Q: What does PBEsol+DMFT give for A15 Nb₃Ga?
A: The theoretical E_gap is 0.00 eV.
In the lab, Nb3Ga (Pm-3n) shows a band gap of 0 eV (a metal, no gap).

Task: estimate the HISS result for Pd5Ge (C2/m).
Answer: theoretical E_gap 0.00 eV

Q: What does optB88-vdW give for V3MoB4 (Pm)?
A: The theoretical E_gap is 0.00 eV.

Q: What does hybrid DFT (HSE06) give for the (001) surface plane of TiPd₂ (I4/mmm, tetragonal) (12.9 Å film)?
A: The theoretical E_gap is 0.00 eV.

Task: estimate the MGGAC result for the (100) surface plane of TaAsTe (Immm, orthorhombic) (7.1 Å film).
Answer: theoretical E_gap 0.00 eV

Q: What does hybrid DFT (HSE06) give for Y₂Sb (P4/nmm, tetragonal)?
A: The theoretical E_gap is 0.00 eV.

Q: What does DFT (PBEsol) give for the (100) surface plane of MgHgTe₂ (Pmn2₁, orthorhombic) (11.5 Å film)?
A: The theoretical E_gap is 1.29 eV.

Task: estimate the HSE12s result for Ca₅Au₄In (P4/mmm, tetragonal).
Answer: theoretical E_gap 0.00 eV

Task: estimate the optPBE-vdW result for the (010) surface of AgCu9 (C2/m) (7.2 Å film).
Answer: theoretical E_gap 0.00 eV

Q: What does hybrid DFT (HSE06) give for Ca₂Ir₂GaSi (P4mm, tetragonal)?
A: The theoretical E_gap is 0.00 eV.

Q: What does hybrid DFT (HSE06) give for the (101̄0) surface plane of Ti₃Cu₄Si₂ (P6̄2m, hexagonal) (15.7 Å film)?
A: The theoretical E_gap is 0.00 eV.

Task: estimate the DFT-LDA result for RbLi₂F₃ (Immm, orthorhombic).
Answer: theoretical E_gap 6.79 eV

Task: estimate the hybrid DFT (HSE06) result for the (112̄0) surface plane of SrZnOTe (P6₃mc, hexagonal) (6.2 Å film).
Answer: theoretical E_gap 3.25 eV

Task: estimate the hybrid DFT (HSE06) result for AgCd2AlS4 (I-42m).
Answer: theoretical E_gap 2.46 eV

Task: estimate the hybrid DFT (HSE06) result for YHf₄Co₅ (P4/mmm, tetragonal).
Answer: theoretical E_gap 0.00 eV

Task: estimate the DFT (r2SCAN) result for Na4MgZnCl4Br4 (Immm).
Answer: theoretical E_gap 4.03 eV

Q: What does DFT (r2SCAN) give for the (112̄0) surface plane of BaCa₂Br₆ (P3̄1m, trigonal) (11.0 Å film)?
A: The theoretical E_gap is 5.06 eV.

Task: estimate the hybrid DFT (HSE06) result for Ta3WMo2 (P4/mmm).
Answer: theoretical E_gap 0.00 eV

Task: estimate the revM11 result for Ba₂LaNbO₆ (C2/m, monoclinic).
Answer: theoretical E_gap 10.46 eV

Q: What does HSE12 give for the (100) surface plane of BaMgY₂O₅ (Immm, orthorhombic) (3.8 Å film)?
A: The theoretical E_gap is 4.08 eV.

Q: What does hybrid DFT (HSE06) give for La₄Ni₃PdZn₂ (Cm, monoclinic)?
A: The theoretical E_gap is 0.00 eV.

Q: What does DFT (PBEsol) give for a (001) film of Mg2ZnO3 (about 13 Å thick ({100} on the underlying cubic axes), with Cd for the outermost Zn)?
A: The theoretical E_gap is 0.46 eV.

Task: estimate the TPSSh result for Ir₂S₃ (Pbcn, orthorhombic).
Answer: theoretical E_gap 1.54 eV

Q: What does HSE06@PBE give for MgPbSSe (P6̄m2, hexagonal)?
A: The theoretical E_gap is 1.17 eV.